Calculated properties

Formula	Symmetry	System	Functional	Remark	Result	measured
monoclinic PtNa2O3	#12	-	GGA-PBEsol	-	calculated E_gap 1.4 eV	-
orthorhombic SnCu2Te3	#36	(001)-plane biaxial strain: +2%	r²SCAN	-	largest Te–ligand distance in the first coordination shell 2.898 Å; out-of-plane strain ε⊥ for the (001) orientation -1.106 %	-
beta-CuCNS	#160	+0.8% strain applied along the [11-20] axis	HSE	-	calculated E_gap 3.5 eV	unstrained CuCNS (beta, hexagonal (rhombohedral), R3m): band gap = 3.6 eV (powder, UV-visible absorption)
monoclinic NbLaBa2O6	#12	+1.5% strain applied along the [010] axis	B1WC	-	calculated E_gap 4.5 eV	-
tetragonal Ga2Ni3IrMn2	#115	-	GGA-PBEsol	doubtful: it relaxed to a cell whose proportions differ from the given one's by over 8%	mean density of states in a window of roughly ±0.2 eV centred on EF 0.560 states/eV per atom; DOS spin polarization near EF 16.09 %; maximum site-projected spin moment 3.138 μB	-
tetragonal HgCdTe2	#123	-	LDA (VWN)	-	calculated E_gap 0.0 eV	-
tetragonal SnMnCd	#129	-	GGA-PBEsol	not the ground state	V/N 20 Å^3/atom	-
SrPtCuZn	R3m	-	WC	-	mean density of states in a window of roughly ±0.2 eV centred on EF 0.362 states/eV per atom; mean magnitude of the group velocity on the Fermi surface 6.190 10⁵ m/s	-
NbSeSH	R3m	-4.5% uniaxial strain along [11-20], other dimensions held	AM05	-	hole effective mass mh* harmonically averaged over directions 0.770 m0	-
monoclinic AlGa2B2As5	#8	(010)-plane biaxial strain: -0.5%	AK13	-	calculated E_gap 1.4 eV	-
RhAg3Cu4	P2/m	-	HSE	-	mean density of states in a window of roughly ±0.2 eV centred on EF 0.344 states/eV per atom	-
Al8Pb	I4/mmm	on the lattice of Al8Ge	PET-MAD-S 1.6 (machine-learned potential)	-	Hill shear modulus 36.37 GPa; Young's modulus (Voigt–Reuss–Hill average) 99.05 GPa; single-crystal elastic constant C11 168.2 GPa; single-crystal elastic constant C12 92.56 GPa; single-crystal elastic constant C13 98.98 GPa; single-crystal elastic constant C33 156.4 GPa	-
Ni3Fe	P63/mmc	-	r²SCAN	-	magnetization M 1.3 Bohr magnetons per atom	Ni3Fe (Pm-3m): saturation moment per atom = 1.183 μB (magnetic induction)
GdCoPbSi2	C2	-	HSE	-	mean density of states in a window of roughly ±0.4 eV centred on EF 0.291 states/eV per atom; DOS spin polarization near EF 2.97 %; maximum site-projected spin moment 7.112 μB	-
Cr2SbTe6	P-31m	-	SevenNet-l3i5 (machine-learned potential)	doubtful: it relaxed to a cell whose proportions differ from the given one's by over 8%	Hill shear modulus 5.81 GPa; Young's modulus (Voigt–Reuss–Hill average) 15.59 GPa; single-crystal elastic constant C11 41.02 GPa; single-crystal elastic constant C12 15.58 GPa; single-crystal elastic constant C13 13.25 GPa; single-crystal elastic constant C33 12.89 GPa	-
Hf3Ta2Co2	C2/m	at 4 GPa	AM05	-	calculated E_gap 0.0 eV	-
tetragonal PdNi11V2Ca2	#139	-	r²SCAN	-	mean density of states in a window of roughly ±0.4 eV centred on EF 0.840 states/eV per atom	-
AgLi2IrH6	P-3m1	-	vdW-DF2	-	V/N 12 Å^3/atom	-
orthorhombic CrZrHf2N4	#47	-	r2SCAN+rVV10	-	mean density of states in a window of roughly ±0.2 eV centred on EF 0.300 states/eV per atom; DOS spin polarization near EF 3.51 %; maximum site-projected spin moment 2.986 μB	-
Sc3Al	Pm-3m	-	PBEsol+U	-	calculated E_gap 0.0 eV	-
orthorhombic Ni2PtCo3Mn2	#25	-	GGA-PBEsol	-	enthalpy of formation 0.0 eV/atom	-
orthorhombic C2H4S2	#33	under +0.75% shear between [010] and [100]	DFT-LDA	doubtful: the cell may not be fully relaxed	calculated E_gap 1.9 eV	-
cubic Ni2Nb	#227	(001)-plane biaxial strain: +0.8%	MN15-L	-	mean density of states in a window of roughly ±0.2 eV centred on EF 1.714 states/eV per atom	-
Y2FeC	Immm	spins alternating (110) planes	GAM	-	mean density of states in a window of roughly ±0.4 eV centred on EF 0.901 states/eV per atom; maximum site-projected spin moment 2.515 μB; ΔE relative to the FM-initialized calculation -103.9 meV per Fe atom	-